{"formula": "Ba₂TiNbSe₆", "sg": "P3̄m1", "xc": "DFT-PBEsol", "total density of states (TDOS) at EF [states/eV per atom]": 0.139}
{"formula": "ScGe₂SbS₅", "case": "2D form, +2% in-plane biaxial strain", "xc": "DFT-HSE06", "calculated smallest direct gap [eV]": 1.182}
{"formula": "Sr₂SmFeO₅", "sg": "Cmc2₁", "xc": "PBE+U", "E_f [eV atom⁻¹]": -2.94}
{"formula": "W2SSe3", "sg": "P-6m2", "case": "-3% uniaxial strain along [11-20], other dimensions held", "xc": "DFT (LDA)", "E(ε) − E(0) [meV per atom]": 12.89, "stress along the uniaxial loading direction (positive for tension) [GPa]": -7.716}
{"formula": "C15 ZrZn2", "sg": "Fd-3m", "xc": "r²SCAN+SOC", "total density of states (TDOS) at EF [states/eV per atom]": 1.530}
{"formula": "HfVS4", "sg": "Pc", "xc": "AM05+U", "largest on-site spin moment [μB]": 1.393}
{"formula": "AgGa2As2", "sg": "Cmmm", "xc": "PET-OMat-S (machine-learned potential)", "remark": "without LO-TO splitting", "top zone-centre optical mode [cm^-1]": 148}
{"formula": "MnCoSn₂", "sg": "Fm3̄m", "case": "-1.6% (111) biaxial strain", "xc": "DFT-PBEsol", "remark": "not the ground state; doubtful", "E(ε) − E(0) [meV per atom]": -7.516}
{"formula": "GeBiSbTe₄", "case": "2D form, +3% uniaxial strain along the shortest lattice vector", "xc": "DFT-PBE", "remark": "doubtful", "E_vac − E_VBM [eV]": 4.60}
{"formula": "FeInO₂Cl₂", "case": "2D form", "xc": "DFT-PBE", "magnetic moment [μB per atom]": 0.83}
{"formula": "PtNiSi", "sg": "F4̄3m", "xc": "DFT-PBE", "remark": "without LO-TO splitting", "top zone-centre optical mode [cm^-1]": 265}
{"formula": "HfTiIr2Si4", "sg": "Pm", "case": "+2% biaxial strain in the (001) plane", "xc": "DFT-PBE", "electronic DOS in a window of about ±0.2 eV centered on the Fermi energy [states/eV per atom]": 0.555}
{"formula": "double perovskite MgPb₂TeO₆", "sg": "Fm3̄m", "case": "+0.75% (001) biaxial strain", "xc": "PET-OMAD-S (machine-learned potential)", "remark": "without LO-TO splitting", "top zone-centre optical mode [cm^-1]": 742, "expt.": "unstrained MgPb2TeO6 (Fm-3m): highest zone-centre phonon 761 cm⁻¹ (powder, Raman)"}
{"formula": "WMoTe₄", "sg": "P6̄m2", "xc": "revPBE", "remark": "doubtful: it includes the strain energy of another functional's geometry", "E_f [eV atom⁻¹]": -0.16}
{"formula": "SnGa2Te4", "case": "sheet", "xc": "DFT-PBEsol", "electronic DOS in a window of about ±0.2 eV centered on the Fermi energy [states/eV per atom]": 0.302}
{"formula": "K₄HgCS", "sg": "R3m", "case": "+1% (0001) biaxial strain", "xc": "DFT-PBEsol", "ε⊥ (normal to the (0001) plane) [%]": -0.387}
{"formula": "berndtite (SnS₂)", "sg": "P3̄m1", "case": "+2.4% (0001) biaxial strain", "xc": "PBE+D3(BJ)", "ε⊥ (normal to the (0001) plane) [%]": -2.357}
{"formula": "γ-Si₃N₄", "sg": "Fd3̄m", "xc": "HSE06@PBE", "calculated band gap [eV]": 4.66, "expt.": "band gap 5.05 eV"}
{"formula": "IrRhNiAl₃", "sg": "P3m1", "xc": "vdW-DF-C09", "cell volume per atom [Å³/atom]": 13.1}
{"formula": "Na2CeYSe4", "sg": "C2/m", "xc": "DFT-r2SCAN", "remark": "doubtful: it includes the strain energy of another functional's geometry", "E_f [eV atom⁻¹]": -1.95}
{"formula": "MnPBr", "sg": "Pca21", "case": "no spin", "xc": "DFT-PBE", "unit-cell parameter a [Å]": 5.820, "lattice parameter b [Å]": 6.064, "c [Å]": 5.706, "density [g/cm^3]": 5.469, "mean nearest-neighbour distance [Å]": 2.336}
{"formula": "AlTiNbO₆", "sg": "P4₂nm", "xc": "DFT-PBEsol", "cell volume per atom [Å³/atom]": 10.3}
{"formula": "CrTi₂HfN₄", "sg": "Pmmm", "case": "+1% (001) biaxial strain", "xc": "MACE-MPA-0 (machine-learned potential)", "cell volume per atom [Å³/atom]": 10.0}
{"formula": "Lu3CuS3Te2", "sg": "P-62m", "case": "+3% biaxial strain in the (10-10) plane", "xc": "DFT-PBE", "cell volume per atom [Å³/atom]": 37.2}
{"formula": "diamond (C)", "case": "ε_[001] = +1.5%, uniaxial", "xc": "DFT-PBEsol", "softest optical mode frequency at q = 0 (negative if unstable) [cm^-1]": 1283, "mean electronic dielectric constant ε∞": 5.816, "direction-averaged n(0)": 2.412, "double refraction (ne − no)": 0.039, "expt.": "unstrained C (diamond, Fd-3m): electronic permittivity 5.7 (from n squared), refractive index 2.4 (visible); unstrained C (graphite, P63/mmc): size of the birefringence 0.5 (single crystal)"}
{"formula": "TaP", "sg": "P6̄m2", "xc": "r²SCAN+SOC", "total density of states (TDOS) at EF [states/eV per atom]": 0.147}
{"formula": "ScVNb₂O₈", "sg": "C222", "xc": "DFT-HSE06", "largest on-site spin moment [μB]": 1.808}
{"formula": "Cs2MnTe2", "sg": "Ibam", "case": "-4.5% uniaxial strain along [010], other dimensions held", "xc": "SCAN", "largest on-site spin moment [μB]": 4.388}
{"formula": "Co3Se4", "sg": "C2/m", "xc": "DFT-PBEsol", "magnetic moment [μB per atom]": 0.04}
{"formula": "SnO", "sg": "Pmn2₁", "xc": "rev-vdW-DF2", "cell volume per atom [Å³/atom]": 19.0, "expt.": "SnO (P4/nmm): volume 17.48 Å³/atom (diffraction)"}
{"formula": "PdTe2", "sg": "Pa-3", "case": "at 2 GPa", "xc": "DFT-PBE", "calculated band gap [eV]": 0.00, "expt.": "PdTe2 (P-3m1) at ambient pressure: band gap 0 eV (a metal, no gap)"}
{"formula": "Hf4GaN3", "sg": "P63/mmc", "xc": "DFT-PBEsol", "density [g/cm^3]": 12.99, "mean nearest-neighbour distance [Å]": 2.306, "unit-cell parameter a [Å]": 3.172, "c [Å]": 24.22, "⟨d⟩ from the Ga site to its 12 NNs [Å]": 3.019}